First-principles data

## tetragonal Li2RaSiS4 in I-42m, tetragonal, neutral antisite S on the Si sublattice (S_Si), supercell size: 32 atoms
DSH results
computed widest gap near the Fermi level: 2.426 eV
computed gap between filled and empty levels: 2.426 eV

## cubic Li4HF3 in Pm-3m, cubic
GW (G0W0@r2SCAN) results
computed widest gap near the Fermi level: 11.24 eV
computed gap between filled and empty levels: 11.24 eV

## MgZn2O3 in Amm2, Sn substituting for Zn (site 3 of 4), 1 in 8
HSE06 results
computed widest gap near the Fermi level: 1.470 eV
computed gap between filled and empty levels: 1.470 eV
measured: MgZn2O3 (alloy, P63mc): band gap = 3.99 eV (film, optical transmission)

## WSSe, nanosheet
r2SCAN results
computed widest gap near the Fermi level: 1.735 eV
computed gap between filled and empty levels: 1.735 eV

## tetragonal ordered Cs2TlRhBr0.5Cl5.5 in P4mm, tetragonal, widely separated impurity pair
WC results
computed widest gap near the Fermi level: 1.253 eV
computed gap between filled and empty levels: 1.253 eV

## tetragonal ordered Cd0.5Hg0.25Zn0.25S in P-4m2, tetragonal, neutral antisite Zn on the Hg sublattice (Zn_Hg), supercell size: 32 atoms
HSE06 results
computed widest gap near the Fermi level: 1.868 eV
computed gap between filled and empty levels: 1.868 eV

## tetragonal Ag2TeI4 in I4/m, tetragonal
M06-SX results
computed widest gap near the Fermi level: 2.822 eV
computed gap between filled and empty levels: 2.822 eV

## monoclinic ordered PbS0.625Se0.375 in Pm, monoclinic
WC results
computed widest gap near the Fermi level: 0.375 eV
computed gap between filled and empty levels: 0.375 eV

## orthorhombic CuSiO3 in Pmma, orthorhombic, Sc-for-Cu substitution (Sc_Cu), x_Sc = 25%
HSE06+D3(BJ) results
remark: not the ground state; doubtful: a hybrid seldom loses a moment, so this one has probably kept a false state from its start
computed widest gap near the Fermi level: 0.979 eV
computed gap between filled and empty levels: 0.032 eV
net spin moment of the cell: 0.003 μB
largest spin moment on one atom: 0.727 μB
measured: undoped CuSiO3 (dehydrated dioptase, R-3): band gap = 3.52 eV (powder, 300 K, UV-VIS reflectance)

## trigonal ordered CdSe0.625Te0.375 in P3m1, trigonal, neutral vacancy on the Cd sublattice (V_Cd) (site 2 of 8), supercell size: 48 atoms
r2SCAN results
computed widest gap near the Fermi level: 0.332 eV
computed gap between filled and empty levels: 0.000 eV

## triclinic CaAsSe3 in P1, triclinic, I-for-Se substitution (I_Se) (site 4 of 6), site fraction 1/18
LDA results
remark: doubtful: the cell, or its vacuum, may be too small for this result
computed widest gap near the Fermi level: 0.222 eV

## RbH3O2 in Cmc21, K substituting for Rb, 1 in 6
evGW0@r2SCAN results
computed widest gap near the Fermi level: 7.425 eV
computed gap between filled and empty levels: 7.425 eV